Calculated properties

According to transition-state theory on r2SCAN+rVV10 (no better than guessing on published processes), the initial uptake of bis(cyclopentadienyl)dihydridomolybdenum with no inhibitor on native tungsten oxide, modeled as amorphous WO3 with 4.1 OH groups per nm², relative to amorphous SiO2 with 4.1 OH groups per nm² (precursor at 10 Pa) (remark: this method missed its lab check on sticking probabilities; first steps on ideal surfaces, not a film's selectivity; one patch of a glass that a learned potential made; the slab has a lower form; this approach missed its lab check on selectivity; uptake on SiO2 may be too high) has a log10 of the uptake rate on oxidised W over that on SiO2 (350 °C) of 2.0.

At the rev-vdW-DF2 level, SiH on the (110) surface of molybdenum precovered with 14.3 silicon atoms per nm² (1.12 nm² cell) (remark: this method missed its lab check on clean surfaces; the surface itself rearranges) shows a formation energy (against SiH4(g) and H2(g)) of -0.35 eV and a change in adsorption energy from the clean surface (positive if weaker) of 1.15 eV.

According to r2SCAN-D4//ωB97X-D3(BJ), gaseous RuCl3(NH2)⁻ (quartet, anion of: amidotrichlororuthenium) (remark: a ground state's spin is unsure) has an electronic energy of the doublet relative to the quartet of 0.26 eV.

At the r2SCAN-D4/SMD//B3LYP-D4 level, HF + SiH2(SiH3)2 → SiH2F(SiH3) + SiH4 (in water) (undissociated molecules at 1 mol/L in pure water, no explicit solvent) (remark: checked against only a few measurements; the continuum hydrates HF too weakly) shows a Gibbs energy of reaction at 25 °C of -97.3 kJ/mol.

According to scalar-relativistic r2SCAN, the In + Xe system (two neutral atoms in free space) (lowest electronic state found, the interaction energy over the bare nuclei's repulsion) (remark: not checked against measurements) has a screening function (0.35 Å apart) of 0.0882, a screening function (0.4 Å apart) of 0.0705, a screening function (0.45 Å apart) of 0.0575, a screening function (0.5 Å apart) of 0.0473, a screening function (0.6 Å apart) of 0.0320 and a screening function (0.7 Å apart) of 0.0220.

At the r2SCAN+rVV10 level, the band of the O-H stretch of OH bonded to Hf (one mode per cell) at the reacting site before the step O-H* + HfBr4 → O-HfBr3* + HBr on HfO2(-111) (monoclinic, hydroxylated, terminal OH 2.3/nm², bridging OH 2.3/nm²) (1.3 nm² cell) shows a mean length of the stretching bonds of 0.961 Å and a Cartesian force constant between the bond's two atoms (along the bond) of 49.7 eV/Å².

At the r2SCAN+rVV10//rev-vdW-DF2 level, O3* on Rh(111) at an acac precoverage of 1.3 nm⁻² (1.57 nm² cell, acac: acetylacetonate) (remark: the same calculation in rev-vdW-DF2 missed its lab check on clean surfaces; the energy of spin polarization is rev-vdW-DF2's; an adsorbed state may be short-lived; only a state on top of the layer, and a chemisorbed one may have been missed; it may split as it lands; the slab's lower magnetic state isn't used) shows an adsorption energy (negative if bound) of -0.52 eV.

According to r2SCAN+rVV10, wurtzite AlN in which Ca replaces 12.5% of the cations and 4.17% of the N sites are left vacant for charge compensation (stress-free, one quasi-random Al42Ca6N46 cell) (remark: this method missed its lab check) has an electromechanical coupling kt² of 9.3 %.

At the LC-ωPBE-D3(BJ)/SMD//B3LYP-D4 level, NH3-mediated water attack that cleaves the Si–C bond of SiF3-CH3 (a molecular model of a low-κ organosilicate) in aqueous solution (3 further explicit waters, etchant at 1 mol/L, associative path) (remark: this method missed its lab check) shows a Gibbs energy of the reactant complex relative to the separated reactants (25 °C) of 31.6 kJ/mol, a Gibbs energy of the first transition state relative to the separated reactants (Si-O forms and H transfer, 25 °C) of 39.3 kJ/mol, a Gibbs energy of the intermediate relative to the separated reactants (adduct, 25 °C) of -13.1 kJ/mol, a Gibbs energy of the second transition state relative to the separated reactants (Si-O forms, Si-C breaks and H transfer, 25 °C) of 127.9 kJ/mol and a Gibbs energy of the product complex relative to the separated reactants (25 °C) of -114.7 kJ/mol.

At the PBEsol on r2SCAN+rVV10 geometries level, the Ruddlesden-Popper phase Sr2TiO4 ((001) film at +0.5% biaxial strain, space group I4/mmm, the ideal Ruddlesden-Popper cell's axes a ≤ b) (remark: not checked against measurements) shows a mean Born effective charge of O along a of -2.93 e, a mean Born effective charge of O along b of -2.93 e and a mean Born effective charge of O along c of -2.66 e.

At the optB88-vdW//rev-vdW-DF2 level, the reaction Co(acac)3* + H* → Co(acac)2* + Hacac* on Al/Co-terminated CoAl(110) (Hacac: acetylacetone (enol), acac: acetylacetonate) (remark: this method puts whole depositions too far uphill) shows a reaction energy (each species adsorbed separately) of -0.32 eV.

At the r2SCAN+rVV10 level, SiBr4 adsorbate on a bare germanium (100) substrate, p(2×2) buckled-dimer surface (coverage 0.78 per nm², intact) (remark: at best metastable, as a reacted form is lower in r2SCAN+rVV10) shows a deformation energy of the surface of 0.02 eV, a deformation energy of the adsorbate of 0.01 eV, an interaction energy of the deformed adsorbate and surface of -0.58 eV, a nonlocal dispersion term of the adsorption energy of -0.38 eV, a zero-point energy change on adsorption of 0.01 eV and a highest harmonic wavenumber of the adsorbate of 492 cm-1.

At the r2SCAN+rVV10 level, the reaction MoO2Cl2 → MoO2Cl* + Cl* at a full inhibitor layer of bis(dimethylamino)dimethylsilane (bound by SiMe2(NMe2)2 → SiC4H12N* + C2H6N*; 1.1 per nm²), less one molecule per cell, on clean TiN (100) facet (1.78 nm² cell) (remark: not checked against measurements; its electronic state is in doubt) shows a transition-state energy (relative to the separated reactants) of -4.31 eV, an activation barrier (from the adsorbed state) of 0.85 eV, a shift of the transition-state energy by the inhibitor (inhibited less uninhibited surface, each at its best site) of -0.36 eV and a reaction energy (from the separated reactants to the adsorbed products) of -4.57 eV.

According to B2GP-PLYP-D3(BJ)//ωB97X-D3(BJ), the gas-phase dissociative ionization e⁻ + Zn(OH)(acac) → Zn(OH)⁺ + acac + 2 e⁻ (acac: acetylacetonato) (remark: not checked against measurements) has a thermochemical threshold energy at 0 K of 12.86 eV.

At the HSE06 on r2SCAN geometries level, an O atom (bonded to 1 In, 2 Ga and 1 Zn; 3.43 Å from the defect) at interstitial H (charge +1; as a hydroxyl; nearest metals Ga at 2.4 Å, Zn at 2.4 Å, Zn at 2.5 Å, Zn at 2.8 Å and Ga at 2.9 Å) in non-crystalline InGaZnO4 (remark: such values missed their lab check; a learned potential made the glass) shows a quadrupole coupling C_Q of ¹⁷O of -2.63 MHz.

According to scalar-relativistic r2SCAN, an isolated pair of neutral Fe and Cu atoms (lowest electronic state found, spin-unrestricted) has a net number of unpaired spins (0.25 Å apart) of 1, a net number of unpaired spins (0.3 Å apart) of 1, a net number of unpaired spins (0.35 Å apart) of 1, a net number of unpaired spins (0.4 Å apart) of 3, a net number of unpaired spins (0.45 Å apart) of 1 and a net number of unpaired spins (0.6 Å apart) of 3.

According to harmonic transition-state theory on rev-vdW-DF2, HCHO* → HCO* + H* on C49 TiSi2(021) (Si-terminated, a < c < b setting) (remark: this method missed its lab check on barriers; the surface itself rearranges) has a log10 of the forward rate constant in s⁻¹ (200 °C) of 3.2, a log10 of the forward rate constant in s⁻¹ (300 °C) of 5.0 and a log10 of the forward rate constant in s⁻¹ (400 °C) of 6.2.

At the ωB97M-V//ωB97X-D3(BJ) level, gaseous Y(vinyl)Cl2 (name: dichloro(vinyl)yttrium) shows a root-mean-square radius of the orbital emptied by vertical ionization of 1.6 Å.

At the ωB97M-V//ωB97X-D3(BJ) level, gas-phase negative ion formation via e⁻ + TaOCl2 → TaCl2⁻ + O (remark: not checked against measurements; a ground state's spin is unsure) shows a thermochemical threshold energy at 0 K of 6.34 eV.

According to r2SCAN, ScPdGe (space group P-62m) has a lattice constant a of 6.714 Å and a lattice constant c of 3.940 Å. In the lab, it shows a = 6.718, c = 3.928 Å (hexagonal ZrNiAl type, 300 K, powder X-ray diffraction).

At the a mean-field microkinetic model on optB88-vdW//rev-vdW-DF2 (worse than guessing on published processes) level, thermal ALD of Al3Sc on Al/Sc-terminated Al3Sc(111) from ScCp3, then Al(C2H5)3 (doses: 10 Pa for 2 s then 100 Pa for 10 s, with 5 s purges) (remark: this model missed its lab check; the precursor already loosens a ligand as it lands; the model has no sink for the precursor's carbon, so any that stays limits growth; no growth of Al3Sc, with solid C favoured; that may be false, as this functional puts deposition too far uphill; the co-reactant alone keeps depositing its own metal; not yet steady) shows a net Al growth per cycle (400 °C) of 0.00 atoms/nm² and a net Sc growth per cycle (400 °C) of 0.00 atoms/nm².

According to DD-PBE0, an interstitial O2 molecule in amorphous In-Ga-Zn oxide (In:Ga:Zn = 2:1:2) (at a site beside a void where it rests at charge 0 as a triplet O2 molecule, with O bonded to Zn at 2.45 Å, and O bonded to no metal, Fermi level at the conduction band minimum, against O2 gas) (remark: a learned potential made the glass; not checked against measurements, and a related check on crystals missed; without dispersion; one site in one model; includes a lasting rearrangement of the glass) has a formation energy (charge 0) of 1.56 eV.

At the PBEsol level, Cu6 on θ-TaN(0001) terminated by a full NH layer in place of the next N (unreacted with the surface) (remark: the same calculation in r2SCAN+rVV10 missed its lab check; a lower flat form between the capping groups may have been missed; an idealized termination) shows an energy of the heaped or upright form less the flat-lying form of -1.56 eV.

At the PBE0-D3(BJ) on r2SCAN+rVV10 geometries level, one Ar atom in glassy SiO2 (at one cell's bottleneck, in a ring of 8 Si and 8 O atoms, centred 2.03 Å from the nearest atom of the undisturbed glass, closest contact Ar to O 2.62 Å) (remark: not checked against measurements; a learned potential made the glass) shows a barrier to permeation (highest point of the easiest path through the glass, relative to the free gas) of 1.22 eV and a barrier to diffusion (highest point of the easiest path through the glass, relative to the lowest site) of 1.48 eV.